Sn2Hg2SrNa (#187) by PBEsol -> ωln 4.9 meV, clean-limit London penetration depth 64 nm, superconducting coherence length in the clean limit 190 nm, relative width of the superconducting gap distribution on the Fermi surface 104 %, electron–phonon coupling constant times mean square phonon energy 49 meV²
TlSbO3 (R-3) by a calculation of effective masses (r2SCAN on HSE06's structure, without spin-orbit coupling) -> smallest principal effective mass of holes 0.47 m_e, mh* along the heaviest direction 2.64 m_e, splitting between the top two valence bands at the VBM 1.17 eV, smallest splitting between the lowest and next conduction bands near the conduction band minimum 2.33 eV, minimum VB1–VB2 splitting over states near the VBM 1.00 eV
tetragonal BaCN2 by r²SCAN -> maximum zone-center phonon frequency without the nonanalytic correction 2001 cm⁻¹, position of the strongest Raman peak between 120 and 400 cm⁻¹ 172 cm⁻¹, dS/dΩ of the strongest Raman line within 120–400 cm⁻¹ 597.4 10⁻⁹ per cm and steradian, total Raman scattering efficiency in the 120–400 cm⁻¹ range (excluding LO modes) 1098.3 10⁻⁹ per cm and steradian, peak area of the strongest Raman mode in the 120–400 cm⁻¹ region normalized to the area of the entire spectrum 49 %; vs lab value: highest zone-centre phonon = 1960 cm⁻¹ (tetragonal, powder, FT-IR)
GaLaN2 (#122) by r²SCAN -> net spin moment 0.00 Bohr magnetons per atom
Zn2NO3Cl3 (#5) by r2SCAN+rVV10 -> average volume per atom 19.1 Å^3/atom
PbS (C2/m) by r²SCAN -> E_form -0.64 eV per atom; vs lab value: PbS (Fm-3m): formation enthalpy = -100.4 kJ/mol (298 K)
BiCl3 (P-31c) by HSE06 -> theoretical minimum vertical gap between the valence and conduction bands 3.04 eV
PbO (#57) by HSE06 -> theoretical band gap Eg 3.20 eV; vs lab value: band gap = 2.7 eV (at an unstated temperature)
CdBiO2I (#63) by G0W0 with spin-orbit coupling -> theoretical band gap Eg 2.70 eV; vs lab value: CdBiO2I (alloy, I4/mmm): band gap = 2.52 eV (nanostructure, optical absorption edge)
TlNi3N (#221) by PBEsol -> average volume per atom 11.4 Å^3/atom
GeI2 (#62) by r²SCAN -> high-frequency dielectric constant ε∞ (r2SCAN) 7.51
Al2AgKCl8 (#82) by r2SCAN+rVV10 -> density 2.70 g/cc, cohesion energy 3.58 eV per atom
CaSiN2 (#9), gap: G0W0 by the Bethe-Salpeter equation (on r2SCAN's bands, from G0W0's gap) -> theoretical first bright exciton energy (based on the G0W0 gap) 5.47 eV
ZnAgMg (#74) by r²SCAN -> E_form -0.17 eV per atom
ScGeSi (#63), wavelength: 633, thickness: 10 by PBEsol, for the best-conducting or the mean polarisation -> lowest plasmon resonance energy (max-conductivity or avg. polarization) 16.53 eV
InTeI (Pnnm) by derived from a calculation of effective masses (r2SCAN on HSE06+D3's structure, without spin-orbit coupling) -> average intralayer effective mass of electrons at the r²SCAN level 0.20 m_e
AlGaB (#164) by linear response in PBEsol -> electron-phonon mass enhancement parameter λ 0.73
PtPd2Mg3Ca3 (#189) by r²SCAN -> bulk resistivity at room temperature 10.6 uOhm cm
PtCaH2 (#123) by PBEsol with the coupling to phonons -> Sommerfeld constant γ 3.20 mJ/(mol K²)
AlTlTeO6 (#149) by HSE06 -> theoretical minimum vertical gap between the valence and conduction bands 3.02 eV, density 7.28 g/cc
Zr2SnH4 (I4/mcm) by r²SCAN -> E_form -0.32 eV per atom
ScNbTc4 (F-43m) by r²SCAN -> density 8.99 g/cc, energy above the convex hull of competing phases 124 meV per atom, cohesion energy 6.11 eV per atom, electronic density of states at the Fermi level N(EF) 1.14 per eV per atom
Al2PdTc2 (#139) by PBE -> density 8.33 g/cc, energy above the convex hull of competing phases 22 meV per atom, cohesion energy 5.46 eV per atom, electronic density of states at the Fermi level N(EF) 0.46 per eV per atom
ZrCo3B2 (P6/mmm) by r²SCAN -> E_form -0.47 eV per atom